First-principles data

Task: estimate the Boltzmann equation in r2SCAN+rVV10 result for Mo2TeSe3 (P3m1).
Answer: share of the lattice thermal conductivity that is tunnelling between modes at 300 K by the Boltzmann equation in r2SCAN 0.16 %, ratio of the best direction's lattice thermal conductivity to the worst's at 300 K by the Boltzmann equation in r2SCAN 21.84, lattice thermal conductivity in its worst direction at 300 K by the Boltzmann equation in r2SCAN 1.75 W/(m K), mean width of the phonons, as a share of their frequency, at 300 K by the Boltzmann equation in r2SCAN 0.34 % and mean lattice thermal conductivity in r2SCAN with dispersion forces at 300 K 26.14 W/(m K)

Task: estimate the DFT (r2SCAN) result for SrZn3O4 (Cm).
Answer: volume 13.6 Å³/atom

Task: estimate the DFT (r2SCAN) result for Mn5Fe5Si6 (Amm2).
Answer: volume 12.0 Å³/atom

Q: What does DFT (r2SCAN) give for the (411) surface of Sr3Ag4Ga4 (Immm)?
A: The work function is 3.27 eV.

Task: estimate the DFT (r2SCAN) result for Sc7NCl12 (R-3).
Answer: volume 21.3 Å³/atom

Q: What does DFT (r2SCAN) give for a (01-12)-oriented surface of Pr3Rh7Pd2 (R-3m)?
A: The work function is 3.82 eV.

Q: What does DFT (r2SCAN) give for TmNiSi2 (Cmcm)?
A: The volume is 15.6 Å³/atom.

Task: estimate the Boltzmann equation in r2SCAN+U result for R-phase BiFeO3 (temperature: 300) (remark: without scattering by spins).
Answer: mean lattice thermal conductivity in r2SCAN+U at 300 K 3.77 W/(m K), lattice thermal conductivity in its worst direction at 300 K by the Boltzmann equation in r2SCAN+U 3.67 W/(m K) and ratio of the best direction's lattice thermal conductivity to the worst's at 300 K by the Boltzmann equation in r2SCAN+U 1.04
When BiFeO3 (R3c) is measured, the thermal conductivity is 2.17 W/(m K) (295 K, optothermal Raman thermometry).

Task: estimate the Boltzmann equation in the hybrid HSE06 result for Sr2CuTeO6 (I4/m) (temperature: 300).
Answer: mean width of the phonons, as a share of their frequency, at 300 K by the Boltzmann equation in HSE06 5.43 % and share of the lattice thermal conductivity that is tunnelling between modes at 300 K by the Boltzmann equation in HSE06 18.80 %

Task: estimate the DFT (r2SCAN) result for the (110) surface of AlF3 (Cmcm) (remark: may be polar).
Answer: surface energy 2.76 J/m2

Task: estimate the r2SCAN+rVV10 result for B1 BaTe.
Answer: volume 43.2 Å³/atom
Measurements on it find a volume of 42.62 Å³/atom (diffraction).

Q: What does r2SCAN+rVV10 give for Ag2ZnSiO4 (Pc)?
A: The static dielectric constant is 9.2.

Task: estimate the DFT (r2SCAN) result for BaAg(SO4)2 (C2/m) (remark: without LO-TO splitting).
Answer: highest zone-center phonon 1222 cm-1

Task: estimate the DFT (r2SCAN) result for a (102)-oriented surface of MnFeAl (P4/nmm).
Answer: surface energy 1.83 J/m2

Q: What does DFT (r2SCAN) give for CuHgInTe3 (Cm)?
A: The density is 6.59 g/cm³, the energy above competing phases is 4 meV/atom, the cohesive energy is 2.57 eV/atom and the states at Fermi level is 0.00 per eV per atom.

Task: estimate the DFT (r2SCAN) result for Sc4Pt3Al16 (P4/mmm).
Answer: formation energy -0.66 eV/atom

Task: estimate the r2SCAN+rVV10 result for Li5YS4 (Immm).
Answer: volume 18.3 Å³/atom

Q: What does r2SCAN+rVV10 give for CaErTe2 (R-3m)?
A: The formation energy is -1.67 eV/atom.

Q: What does r2SCAN+rVV10 give for ZnH2Se2O8 (P21/c)?
A: The magnetic moment is 0.00 μB/atom.

Task: estimate the derived from AMSET without the carriers' screening of phonons (r2SCAN's bands fitted to HSE06's, with spin-orbit coupling), and from the phonons' Boltzmann equation (r2SCAN) result for Na3BP2 (P21/c).
Answer: peak figure of merit with holes at 600 K for the lattice scaled from 300 K 0.158

Q: What does DFT (r2SCAN) give for Sc6RhTe2 (P-62m)?
A: The width of the hyperbolic range of photon energy is 0.00 eV, the chroma C* is 10, the lightness L* is 72, the redness a* is 7, the yellowness b* is 7 and the least plasma energy over polarisations is 1.48 eV.

Q: What does DFT (r2SCAN) give for a (210)-oriented surface of Pr2TiO5 (Pnma) (remark: 4f levels left out)?
A: The ionization potential is 6.23 eV.

Task: estimate the G0W0@r2SCAN result for CaBi4O9 (P2/c).
Answer: electrons' onset of fast impact ionisation by G0W0 6.63 eV, calculated band gap by G0W0, as the ionisation rates use it 2.37 eV, holes' onset of fast impact ionisation by G0W0 3.6 eV and lifetime of electrons 15 eV above the conduction bottom by G0W0 1.24 fs

Task: estimate the r2SCAN+rVV10 result for DyCl3 (C2/m).
Answer: density 3.75 g/cm³ and energy above competing phases 37 meV/atom
In experiments on it, the density is 3.67 g/cm³ (273 K).

Task: estimate the DFT (r2SCAN) result for Ce2BiN (P4/nmm) (remark: the magnetic order is undecided).
Answer: magnetic moment 0.48 μB/atom

Q: What does r2SCAN+rVV10 give for LaTb2Se4 (Cmcm)?
A: The density is 6.80 g/cm³, the energy above competing phases is 5 meV/atom and the states at Fermi level is 0.29 per eV per atom.

Task: estimate the DFT (r2SCAN) result for a (20-1)-oriented surface of Na2Cu2HfS4 (C2/m).
Answer: ionization potential 3.92 eV

Task: estimate the DFT (r2SCAN) result for a (210)-oriented surface of spinel Mg2GeO4.
Answer: surface energy 1.92 J/m2

Q: What does DFT (r2SCAN) give for ZrNb2C3 (P-3m1)?
A: The formation energy is -0.78 eV/atom.

Task: estimate the HSE06 with independent particles result for Ba3SeO6 (R-3) (wavelength: 204).
Answer: absorption coefficient at 204 nm on HSE06's bands 17.00 per μm, electronic permittivity by independent particles on HSE06's bands 3.64 and Abbe number on HSE06's bands 43.2

Task: estimate the G0W0@r2SCAN result for NbNiAs2 (Pnma).
Answer: lifetime of electrons at 2 eV by G0W0 8.2 fs, inelastic mean free path of electrons at 2 eV by G0W0 2.25 nm, inelastic mean free path of electrons at 5 eV by G0W0 0.6 nm, lifetime of holes at 2 eV by G0W0 6.2 fs and inelastic mean free path of holes at 2 eV by G0W0 0.7 nm

Task: estimate the DFT (r2SCAN) result for Mg2Pd3In3 (R-3m).
Answer: lowest plasma frequency of any direction 5.23 eV, highest plasma frequency of any direction 6.68 eV, plasma frequency along a 6.68 eV, plasma frequency along b 6.68 eV, plasma frequency along c 5.23 eV and root-mean-square Fermi velocity 8.97 10⁵ m/s